| Formula | Symmetry | Case | Functional | Remark | Result | measured |
|---|---|---|---|---|---|---|
| lithium cadmium iodide Li2CdI4 | No. 111 | (001) in-plane biaxial strain of +1.2% | B1WC | - | calculated minimum direct band gap 3.577 eV | - |
| 2H-tungsten(IV) sulfide | - | shear strain of +2.25% between the [11-20] and [0001] directions | HSE06+D3 | without LO-TO splitting | highest Γ-point phonon frequency 460 cm^-1 | WS2 (P63/mmc): highest zone-centre phonon = 438 cm⁻¹ (at 300 K, by infrared reflectance, on a pressed pellet) |
| ordered In0.75Ga0.25As | No. 115 | (110) in-plane biaxial strain of -0.75% | BEEF-vdW | - | V/N 28 Å^3/atom | - |
| sodium bismuth disulfide | No. 166 | - | PBEsol | - | highest Γ-point phonon frequency of the simulation cell 252.4 cm^-1 | - |
| NaAgHgGeSSe3 | No. 1 | +2% biaxial strain parallel to (010), zero out-of-plane strain | v2-sregTM | - | calculated minimum direct band gap 0.525 eV | - |
| gamma'-MoC | P63/mmc | at 8 GPa | HISS | - | average DOS within approximately ±0.2 eV of the Fermi level 0.247 states/eV per atom | - |
| Ca2OS | No. 166 | - | PBEsol | - | calculated minimum direct band gap 2.832 eV | - |
| AuBiS2 | R-3m | -0.75% biaxial strain in the (0001) plane | HSE06 | without LO-TO splitting | highest Γ-point phonon frequency 390 cm^-1 | - |
| barium scandium oxide Ba3Sc4O9 | No. 148 | - | PBEsol | doubtful: the cell's symmetry or starting geometry may have kept it from a lower structure | εs 31 | - |
| Ni2ZnGe | P4/mmm | - | HSE06 | - | enthalpy of formation -0.3 eV atom⁻¹ | - |
| scandium monogermanide | No. 63 | (001) in-plane biaxial strain of +0.8% | r2SCAN | - | d_max from Sc to its first coordination shell 3.061 angstrom; εzz (z normal to the (001) plane) -0.448 % | - |
| PbCdBr2I2 | No. 12 | shear strain of +2.25% between the [010] and [001] directions | HISS | - | calculated minimum direct band gap 4.009 eV | - |
| Zr4HfGa | P4/mmm | - | r²SCAN+rVV10+SOC | - | average DOS within approximately ±0.4 eV of the Fermi level 1.097 states/eV per atom | - |
| intermetallic ZrPt5 | No. 65 | - | EAM (force field) | without LO-TO splitting | highest Γ-point phonon frequency 185 cm^-1 | - |
| Ba2SrSO6 | No. 225 | under 1.5 GPa pressure | PET-MAD-S 1.6 (machine-learned potential) | - | V/N 13 Å^3/atom | - |
| ordered Ga0.8Al0.2Sb | No. 82 | - | PET-OMAD-S (machine-learned potential) | - | incompressibility 49 GPa | - |